Ti$_2$Nb$_3$Al$_2$Si$_2$ (Pnma) by r2SCAN => incompressibility 154 GPa
Sb$_{14}$Te$_3$ (P$\bar{3}$m1) by r2SCAN+D4 => incompressibility 20 GPa
ordered MgBe$_3$Te$_{1.5}$Se$_{2.5}$ (Pm) by r2SCAN+rVV10 => incompressibility 64 GPa
Zn$_3$Ga$_2$GeSe$_4$S$_4$ (P$\bar{4}$) by r2SCAN+rVV10 => incompressibility 52 GPa
Tl$_3$InZr$_2$O$_{10}$ (P2$_1$/m) by r2SCAN => incompressibility 138 GPa
Ba2ZnNiO5 (P-62m) by r2SCAN+U => incompressibility 90 GPa
CuGaSiTe$_4$ (I$\bar{4}$) by r2SCAN+rVV10 => incompressibility 43 GPa
Ni$_5$Ge$_3$ (C2/c) by r2SCAN => incompressibility 177 GPa
Ni$_2$Pd$_5$ (I4/mmm) by r2SCAN => incompressibility 190 GPa
SnSi2O6 (C2) by r2SCAN => incompressibility 33 GPa
scheelite-type RbReO$_4$ by r2SCAN+rVV10 => incompressibility 27 GPa; vs observed: bulk modulus 19.5 GPa (synchrotron powder XRD in a diamond-anvil cell)
Sr2Ta2O7 (Cmcm) by r2SCAN+rVV10 => incompressibility 141 GPa
MgS (P63/mmc) by r2SCAN => incompressibility 80 GPa; vs observed: MgS (Fm-3m): bulk modulus 78.9 GPa
MgNiIn$_4$Al$_4$F$_{30}$ (P$\bar{1}$) by r2SCAN+rVV10 => incompressibility 42 GPa
BaSrZnTeO$_6$ (F$\bar{4}$3m) by r2SCAN+rVV10 => incompressibility 143 GPa
NaBaZnAlSe$_4$ (P4/nbm) by r2SCAN+rVV10 => incompressibility 43 GPa
TiMnCo (Imma) by r2SCAN => incompressibility 129 GPa
FeCo$_3$Al$_4$ (Im$\bar{3}$m) by r2SCAN => incompressibility 200 GPa
ThVN$_3$ (Pm$\bar{3}$m) by r2SCAN => incompressibility 267 GPa
Ba$_4$Sc$_3$TcO$_{12}$ (Cmmm) by r2SCAN => incompressibility 129 GPa
SrNi2B2C (I4/mmm) by r2SCAN => incompressibility 151 GPa
ZrTa$_2$B$_4$Bi$_2$ (Immm) by r2SCAN => incompressibility 68 GPa
CsNaMnAs$_2$O$_6$ (P2$_1$) by r2SCAN+U => incompressibility 37 GPa
MgTi$_2$N$_2$ (P4/nmm) by r2SCAN => incompressibility 147 GPa